Computed values

La2Pt6Au [R-3m] | r2SCAN | net moment 0.00 μB/atom
HfZrS4 [P2/m] | r2SCAN+rVV10 | net moment 0.00 μB/atom
AgOsBr6 [R-3] | r2SCAN+rVV10 | volume 26.7 Å³/atom
Ra2VSi2O7Cl [P4bm] | r2SCAN+U | calculated least direct gap 2.12 eV
SmAg4In [R3m] | r2SCAN | volume 20.5 Å³/atom
GeF2 [Cmc2_1] | r2SCAN | volume 20.7 Å³/atom; vs expt.: GeF2 (P212121): volume 16.73 Å³/atom (diffraction)
ScCl [R-3m] | r2SCAN | net moment 0.42 μB/atom
LiY2Pt2Pb2 [P-4m2] | r2SCAN | energy of formation -0.92 eV/atom
LiMgN [Pnma] | r2SCANh | calculated band gap 3.60 eV; vs expt.: LiMgN (alloy, Fm-3m): band gap 3.3 eV
CaMn2Ga2 [Immm] | r2SCAN | density 5.01 g/cm³ | cohesive energy 3.17 eV/atom | states at Fermi level 0.297 per eV per atom
fergusonite LuNbO4 [C2/c] | PBEsol | calculated least direct gap 3.68 eV
CaY2ZrO6 [R3] | PBEsol | energy of formation -3.49 eV/atom
La2Ir2Pt2P3 [I-4m2] | r2SCAN | net moment 0.00 μB/atom
Ni2Ga3 [P-3m1] | PBE | shear modulus 65 GPa | Young's modulus 165 GPa
BaTcO3 [Pm-3m] | r2SCAN | net moment 0.00 μB/atom
Na2CuO2 [Immm] | r2SCAN | density 2.49 g/cm³ | energy above competing phases 133 meV/atom | cohesive energy 3.46 eV/atom